First-principles data

## BaCaPBr [No. 160]
r2SCAN results
density: 3.718 g/cm³
mean distance to the closest neighbouring atom: 3.051 Å
a: 4.455 Å
c-axis length: 22.47 Å
average of the 6 shortest interatomic distances from the Br site: 3.379 Å

## Zr₄TiAg [No. 123]
HSE06 results
calculated energy gap: 0.0 eV

## Al₂TeSe₄ [No. 87]
PBEsol results
θD from elastic constants: 241.0 K

## BaScLiSSe₂ [No. 63]
PBEsol results
lowest zone-center optical phonon frequency (negative if imaginary): 66.58 cm^-1
average electronic part of the relative permittivity: 7.336
long-wavelength refractive index n∞ averaged over polarisation directions: 2.709

## KLi₂Ag₂NBr₂ [No. 166]
HSE06 results
remark: doubtful: it includes the strain energy of another functional's geometry
alloy formation enthalpy from the R3̄m parent compounds KLi₄NBr₂ and KAg₄NBr₂: 15.71 meV atom⁻¹

## AlB3N4 [P-43m], +1.5% uniaxial strain along [111]
r2SCAN results
a: 3.837 Å
density: 3.393 g/cm³
mean distance to the closest neighbouring atom: 1.638 Å
minimum first-shell coordination distance d_min of N: 1.618 Å
longest N–neighbour distance in the first coordination sphere: 1.787 Å
average lateral strain: -0.209 %

## ZrCd₂ [No. 70]
HSE06 results
D(E) averaged from about 0.2 eV below to about 0.2 eV above EF: 0.635 states/eV per atom

## Sr₂CuS₃ [No. 71]
HSE12 results
lowest zone-center optical phonon frequency (negative if imaginary): 75.69 cm^-1

## CdGaSbS [R3m]
PBEsol results
elastic constant C44: 20.04 GPa
VRH Poisson's ratio: 0.307
longitudinal wave speed cL in a polycrystal: 4.114 km s⁻¹
transverse acoustic velocity vT in polycrystalline form: 2.172 km s⁻¹
θD from elastic constants: 242.3 K

## TeAsBr [No. 186]
MACE-MPA-0+D3(BJ) (machine-learned potential) results
ΔEf: -0.3 eV per atom

## In6N2P2SbAs [P1]
LDA results
D(E) averaged from about 0.4 eV below to about 0.4 eV above EF: 0.088 states/eV per atom

## monoclinic Cu2GeS3 [Cc], +1.5% biaxial strain in the (010) plane, other dimensions held
HSE06 results
calculated energy gap: 1.2 eV
measured: unstrained Cu2GeS3 (Cc): band gap = 1.65 eV (powder, 295 K, quantum-efficiency edge)

## ferroelectric LiNbO₃
r2SCAN results
a: 5.137 Å
c-axis length: 13.88 Å
density: 4.642 g/cm³
mean distance to the closest neighbouring atom: 1.913 Å
minimum first-shell coordination distance d_min of Nb: 1.879 Å
longest Nb–neighbour distance in the first coordination sphere: 2.136 Å
measured: a = 5.148, c = 13.863 Å (single crystal, congruent composition), density = 4.64 g/cm³ (298 K)

## ZrPt2S2Te4 [P3m1], at 1 GPa
M06-SX results
calculated energy gap: 0.0 eV

## ordered In₀.₂₅Ga₀.₇₅N [No. 160], applied [11̄00]–[112̄0] shear of +1.5%
SevenNet-0 (machine-learned potential) results
remark: without LO-TO splitting
maximum zone-center phonon frequency (no LO-TO splitting): 653 cm^-1

## β-MoB2 [R-3m], at 10 GPa
HSE12s results
mean atomic volume: 9 A^3/atom
measured: MoB2 (P6/mmm) at ambient pressure: volume = 8.27 Å³/atom (diffraction)

## TaIr [P4/mmm], +0.5% uniaxial strain along [100]
LDA results
mean atomic volume: 15 A^3/atom
measured: unstrained TaIr (Pmma): volume = 15.47 Å³/atom (diffraction)

## HfZr₂Se₆ [No. 162]
SCAN+rVV10 results
calculated energy gap: 0.7 eV

## MnFe₂Ni [No. 139], +1% isotropic strain within the (001) plane
HSE12s results
remark: doubtful
average in-plane stress (σxx + σyy)/2 (tensile > 0): 1.801 GPa

## MgSnP2 [I-42d]
PET-OMAD-S (machine-learned potential) results
direction-averaged lattice contribution to the thermal conductivity at room temperature: 15.55 W/mK
κ_lat ⊥ c at room temperature: 15.03 W/mK
κL along the c axis at room temperature: 16.61 W/mK
average lattice thermal conductivity of the isotopically pure crystal at room temperature: 16.26 W/mK

## YRh₄CuGa₂ [No. 123]
HSE06 results
calculated energy gap: 0.0 eV

## Ba2Te2SeS [P1]
GW (G0W0 from r2SCAN) results
calculated energy gap: 1.8 eV

## Ca2LaTaO6 [R-3]
r2SCAN results
electron effective mass: 0.79 m0

## AlInGaBAs₄ [No. 6], pressurized to 6 GPa
LDA results
lowest zone-center optical phonon frequency (negative if imaginary): 41.97 cm^-1

## cooperite (PtS), -1% [100] uniaxial strain
HSE06 results
mean atomic volume: 19 A^3/atom
measured: unstrained PtS (P42/mmc): volume = 18.36 Å³/atom (diffraction)

## YNi2Zn3 [P6/mmm]
r2SCAN results
D(E) averaged from about 0.2 eV below to about 0.2 eV above EF: 0.603 states/eV per atom
direction-averaged Drude plasma frequency: 5.705 eV
free-carrier plasma energy in the ab plane: 4.924 eV
intraband plasma energy for polarisation parallel to the c axis: 7.010 eV
orientationally averaged ρλ figure of merit: 9.285 10⁻¹⁶ Ω m²
in-plane ρλ product: 11.72 10⁻¹⁶ Ω m²

## VZrS3Se [Cm]
r2SCAN+D3(BJ)-ATM results
D(E) averaged from about 0.2 eV below to about 0.2 eV above EF: 0.269 states/eV per atom
spin polarisation near the Fermi level: 86.35 %
largest on-site spin moment: 1.213 Bohr magnetons

## LiBa₄AuC₂O₁₀ [No. 121]
HSE06 results
mean atomic volume: 15 A^3/atom

## K₄CdAsP [No. 160]
PBEsol results
longitudinal wave speed cL in a polycrystal: 3.370 km s⁻¹
transverse acoustic velocity vT in polycrystalline form: 1.836 km s⁻¹
θD from elastic constants: 184.1 K

## Pb2In2STe4 [P-3m1]
LDA results
D(E) averaged from about 0.2 eV below to about 0.2 eV above EF: 0.129 states/eV per atom
GH: 13.48 GPa
Young's modulus (Voigt–Reuss–Hill average): 36.16 GPa
elastic constant C11: 73.40 GPa
elastic constant C12: 34.91 GPa
elastic constant C13: 26.12 GPa

## InAlO₃ [No. 161]
HSE06 results
mean atomic volume: 10 A^3/atom

## InGaS2 [Pmn21], -1.6% uniaxial strain along [010]
r2SCAN0 results
calculated Eg (direct): 3.790 eV